First-principles data

Within r2SCAN, Mg2CaGe2 in I4/mmm (remark: metallic, and in good metals electrons carry most of the heat) is found to have a ratio of bulk modulus to shear modulus of 1.80, a longitudinal wave velocity of 5.15 km/s, a shear wave velocity of 2.91 km/s, a mean acoustic wave velocity of 3.23 km/s, a T_Debye of 343 K and a minimal lattice thermal conductivity (k_min) of 0.77 W/m·K.
Na2UO9P2 in Pna21 was studied in r2SCAN, where its ratio of bulk modulus to shear modulus equals 2.32, its longitudinal wave velocity equals 4.63 km/s, its shear wave velocity equals 2.42 km/s, its mean acoustic wave velocity equals 2.71 km/s, its T_Debye equals 340 K and its minimal lattice thermal conductivity (k_min) equals 0.93 W/m·K.
Within r2SCAN, Sn4Pd2CaSr in Amm2 (remark: metallic, and in good metals electrons carry most of the heat) is found to have a ratio of bulk modulus to shear modulus of 2.39, a longitudinal wave velocity of 3.63 km/s, a shear wave velocity of 1.88 km/s, a mean acoustic wave velocity of 2.10 km/s, a T_Debye of 216 K and a minimal lattice thermal conductivity (k_min) of 0.49 W/m·K.
Within r2SCAN, Mg2SiO4 in Cmc21 is found to have a ratio of bulk modulus to shear modulus of 1.86, a longitudinal wave velocity of 9.22 km/s, a shear wave velocity of 5.16 km/s, a mean acoustic wave velocity of 5.75 km/s, a T_Debye of 833 K and a minimal lattice thermal conductivity (k_min) of 2.6 W/m·K. As measured, Mg2SiO4 (Pnma) has a longitudinal speed of sound of 8.58 km/s (298 K) and a mean speed of sound of 5.553 km/s (measured elastic constants). As measured, Mg2SiO4 (forsterite (olivine), Pnma) has a transverse speed of sound of 5.02 km/s. As measured, Mg2SiO4 (olivine, Pnma) has a Debye temperature of 760.2 K (single crystal, 298 K, from elastic constants, Hill average of single-crystal constants, resonance).
InAu4Ca2Ge3 in P-4m2 was studied in r2SCAN (remark: metallic, and in good metals electrons carry most of the heat), where its ratio of bulk modulus to shear modulus equals 3.61, its longitudinal wave velocity equals 3.44 km/s, its shear wave velocity equals 1.55 km/s, its mean acoustic wave velocity equals 1.74 km/s, its T_Debye equals 188 K and its minimal lattice thermal conductivity (k_min) equals 0.47 W/m·K.
La2RuB10 in Pbam was studied in r2SCAN (remark: metallic, and in good metals electrons carry most of the heat), where its ratio of bulk modulus to shear modulus equals 1.28, its longitudinal wave velocity equals 8.18 km/s, its shear wave velocity equals 5.06 km/s, its mean acoustic wave velocity equals 5.58 km/s, its T_Debye equals 749 K and its minimal lattice thermal conductivity (k_min) equals 2.1 W/m·K.
La3Ru3Zn8 in Immm was studied in r2SCAN (remark: metallic, and in good metals electrons carry most of the heat), where its ratio of bulk modulus to shear modulus equals 2.72, its longitudinal wave velocity equals 3.74 km/s, its shear wave velocity equals 1.86 km/s, its mean acoustic wave velocity equals 2.08 km/s, its T_Debye equals 233 K and its minimal lattice thermal conductivity (k_min) equals 0.58 W/m·K.
Within r2SCAN+rVV10, layered double perovskite CdCs4Sb2Cl12 is found to have a ratio of bulk modulus to shear modulus of 1.98, a longitudinal wave velocity of 2.91 km/s, a shear wave velocity of 1.60 km/s, a mean acoustic wave velocity of 1.78 km/s, a T_Debye of 168 K and a minimal lattice thermal conductivity (k_min) of 0.34 W/m·K.